PuCl3 (P63/m): theory against experiment

### Volume
| source | value | notes |
|---|---|---|
| LDA+U | 23.42 Å³/atom | calculated |
| CHGNet 0.3.0 (machine-learned potential) | 25.98 Å³/atom | calculated |
| SOGGA | 23.34 Å³/atom | calculated |
| SevenNet-0 (machine-learned potential) | 25.53 Å³/atom | calculated |
| PBEsol | 23.89 Å³/atom | calculated |
| PET-OMat-S (machine-learned potential) | 25.67 Å³/atom | calculated |
| r2SCAN+U | 25.6 Å³/atom | calculated |
| r2SCAN | 25.32 Å³/atom | calculated |
| lab | 24.99 Å³/atom | diffraction |

### Formation energy
| source | value | notes |
|---|---|---|
| SevenNet-0 (machine-learned potential) | -2.085 eV/atom | calculated |
| PET-OMat-S (machine-learned potential) | -2.18 eV/atom | calculated |
| r2SCAN+U | -2.461 eV/atom | calculated |
| PBEsol | -2.08 eV/atom | calculated |
| r2SCAN | -2.462 eV/atom | calculated |
| lab | -230 kcal/mol, or -2.493 eV/atom | formation enthalpy, 298 K |

### Density
| source | value | notes |
|---|---|---|
| PBEsol | 6.089 g/cm³ | calculated |
| r2SCAN+U | 5.68 g/cm³ | calculated |
| r2SCAN | 5.71 g/cm³ | calculated |
| lab | 5.7 g/cm³ | 298 K, X-ray |
| lab | 5.708 g/cm³ | hexagonal |